Computed values

## B2 RbCl, under biaxial strain of -1.2% in the (110) plane
GGA-PBEsol results
strain energy: 1.226 meV atom⁻¹
avg. in-plane stress (+ = tension): -0.505 GPa

## L21 Ni2MnSn
WC results
density of states within about 0.2 eV of the Fermi energy: 0.667 states/eV per atom
average electron speed at the Fermi level: 4.377 10⁵ m/s
spin polarization near E_F: -27.72 %
highest spin moment of any atom: 3.357 μB

## InGa2AlSe6 [R3, #146], under biaxial strain of +1.6% in the (0001) plane
GGA-PBEsol results
remark: doubtful
density of states within about 0.2 eV of the Fermi energy: 0.016 states/eV per atom

## LiNbO2 [P6_3/mmc, #194], under biaxial strain of -1% in the (11-20) plane
optB88-vdW results
m_h* (harmonic average over directions): 0.644 m_e

## CaCuP [P63/mmc], +1.5% biaxial strain in the (0001) plane, other dimensions held
GGA-PBE results
density of states within about 0.2 eV of the Fermi energy: 0.059 states/eV per atom

## Cd2ZrSiO6 [Fm-3m, #225]
DFT-LDA results
remark: doubtful
density of states within about 0.2 eV of the Fermi energy: 0.021 states/eV per atom

## Chevrel-phase Mo6InSe8 [R-3]
GGA-PBE results
theoretical energy band gap: 0.0 eV
expt.: band gap 0 eV (Mo6PbS8 type, a metal, no gap)

## tetragonal WO3 [P4/nmm, #129], +0.75% uniaxial strain parallel to [001]
PET-OMat-S (machine-learned potential) results
average volume per atom: 14 Å³ per atom
expt.: unstrained WO3 (P4/nmm): volume 13.83 Å³/atom (diffraction)

## SiGe [P6_3mc, #186]
GGA-PBEsol results
crystal density: 3.943 g/cm^3
mean nearest-neighbour (NN) spacing: 2.394 Å
lattice parameter along the a axis: 3.912 Å
length of lattice vector c: 19.20 Å
avg. NN distance at the Ge site (4 neighbors): 2.397 Å

## CoPt3Cu2 [P3m1, #156], under biaxial strain of -4.5% in the (11-20) plane
GGA-PBEsol results
strain component in the direction normal to (11-20): 5.408 %

## BN, sheet, +2.25% biaxial strain in its plane
MS2 results
ionization potential (IP): 6.0 eV

## SrAl2ZrO6 [R32, #155]
GGA-PBE results
lattice parameter along the a axis: 5.314 Å
length of lattice vector c: 12.94 Å
crystal density: 5.176 g/cm^3
mean nearest-neighbour (NN) spacing: 1.977 Å